First-principles data

* monoclinic VSn3S3Se5 [No. 6]: optPBE-vdW (remark: doubtful: it includes the strain energy of another functional's geometry) ΔHf -0.46 eV/atom
* monoclinic ordered Mg0.4Zn0.6S0.8Te0.2 [No. 8], Cu_i[0], 30-atom host supercell: DFT (LDA) (remark: doubtful: the moment doesn't fit the electron count, so bands are partly filled on this k-mesh) total magnetic moment per cell 0.874 μ_B, highest spin magnetic moment among all atomic sites 0.131 μ_B
* tetragonal In6As5Sb [No. 115], Zn_In (site 3 of 3), Zn doping level: 8.33%: DFT-HSE06 (remark: doubtful) total magnetic moment per cell 0.000 μ_B, highest spin magnetic moment among all atomic sites 0.000 μ_B
* orthorhombic thallium(I) triiodide (TlI3) [No. 62], (010) surface, 6.2 Å thick layer: DFT-HSE06 calculated energy band gap 2.78 eV
* Au5In2Sb2 [P-3m1], (11-20) surface, 8.2 Å film: DFT-PBEsol mean density of states in a window of roughly ±0.2 eV centred on EF 0.489 states/eV per atom
* PtPd8Sn2, (001) film, about 12 Å thick (on the ordered crystal's own axes), with Ni for the outermost Pd: DFT-HSE06 (remark: doubtful) workfunction 4.20 eV
* YAg8 [I4/mmm], (110) surface, 6.2 Å film: rev-vdW-DF2 (remark: doubtful: it includes the strain energy of another functional's geometry) surface energy σ 1.00 J m-2
* tetragonal Fe4AlSi3 [No. 123]: HSEsol mean density of states in a window of roughly ±0.4 eV centred on EF 0.153 states/eV per atom
* ordered WSe1.5Te0.5, sheet: DFT (LDA) (remark: doubtful) E_vac − E_CBM 5.21 eV
* tetragonal ZrRhCuSi2 [No. 119]: SOGGA11 mean density of states in a window of roughly ±0.4 eV centred on EF 0.527 states/eV per atom
* tetragonal LaRhP [No. 109]: DFT-PBEsol atomic volume 19.9 Å^3/atom
* Ca2Y3S6 [C2/m]: OFR2 (remark: doubtful) mean density of states in a window of roughly ±0.4 eV centred on EF 0.250 states/eV per atom
* hexagonal YMn6Ge6 [No. 191]: DFT-PBEsol mean density of states in a window of roughly ±0.4 eV centred on EF 0.569 states/eV per atom, DOS spin polarization near EF 13.06 %, highest spin magnetic moment among all atomic sites 2.004 μ_B; vs measured: ordered moment = 1.98 μB (for Mn, 2 K, neutron diffraction)
* tetragonal LaIr2In2 (100) [No. 139], 4.3 Å thick layer: DFT-r2SCAN workfunction 3.81 eV
* tetragonal CuAl3As2Se2 [No. 115], P_As, on 1 of 8 sublattice sites: evGW0@r2SCAN calculated max. energy gap near EF 1.571 eV, calculated gap between the highest occupied and lowest unoccupied levels 1.571 eV
* monoclinic chromium diphosphide (CrP2) [No. 12], (100) surface, 7.1 Å thick layer: DFT-r2SCAN mean distance to the closest neighbouring atom 2.309 Å, separation of the film's two opposite outermost atomic planes 5.329 Å, closest atom–atom distance 2.270 Å